## SnGe4Si (P3m1)
GFN1-xTB (tight binding) results
elastic constant C44: 27.81 GPa
Poisson's ratio (Hill average): 0.316
Vickers hardness (empirical estimate): 4.268 GPa
longitudinal speed of sound in a polycrystal: 4.667 km/s
transverse speed of sound in a polycrystal: 2.422 km/s
elastic Debye temperature: 275.6 K

## AsIn3Sb2 (Imm2), at p = 4 GPa
GGA-PBEsol results
volume: 30 Å³ per atom

## rock-salt SnS (Fm-3m)
GGA-PBEsol results
volume: 24 Å³ per atom
measured: volume 24.39 Å³/atom (diffraction)

## Te2Zr, two-dimensional crystal, +6% equibiaxial in-plane strain
GGA-PBE results
ionization potential: 5.0 eV

## InGa6AlN8 (P-42m), -2.4% biaxial strain in the (001) plane
HSE06@PBE results
calculated band gap: 2.6 eV

## SnZnO2 (P4mm)
PBE+D3 results
remark: doubtful
hole mass (harmonic mean over directions): 1.095 m_e

## O6PbSr2Ti (P4/mmm)
DFT-LDA results
calculated band gap: 0.4 eV

## MnSSeZn (R3m)
GGA-PBEsol results
density: 5.574 g/cm³
mean distance to the nearest neighbour: 2.560 Å
lattice constant a: 3.642 Å
lattice constant c: 18.00 Å
mean distance from the Zn site to its 6 nearest neighbours: 2.582 Å

## HgITe2 (Pmma)
PW91 results
calculated band gap: 0.0 eV

## BiNi3Sn3 (Cm)
SevenNet-0 (machine-learned potential) results
shear modulus (Hill average): 19.15 GPa
Young's modulus (Hill average): 53.72 GPa

## Al3AsIn5P7 (Cm), biaxially strained by -3% in the (001) plane
GFN1-xTB (tight binding) results
energy relative to the unstrained cell: 11.21 meV/atom
mean in-plane stress, positive in tension: -2.527 GPa

## Cl6Re (R-3), uniaxially strained by -3% along [0001]
r²SCAN+rVV10 results
volume: 23 Å³ per atom

## NaHF2 (R-3m)
GGA-PBEsol results
remark: without LO-TO splitting
highest zone-center phonon frequency: 1709 cm⁻¹
measured: highest zone-centre phonon 1500 cm⁻¹ (A2u, HF2 asymmetric stretch, broad band, vibrational and neutron spectroscopy)

## Al2O6ScY (P4/mmm), at p = 20 GPa
PET-OMat-S (machine-learned potential) results
volume: 9 Å³ per atom

## Mo2Nb3W2 (Fmm2), biaxially strained by +2.25% in the (001) plane
GGA-PBEsol results
volume: 17 Å³ per atom

## ordered InP0.25As0.75 (R3m)
LAK results
remark: doubtful: it includes the strain energy of another functional's geometry
formation energy: -0.4 eV per atom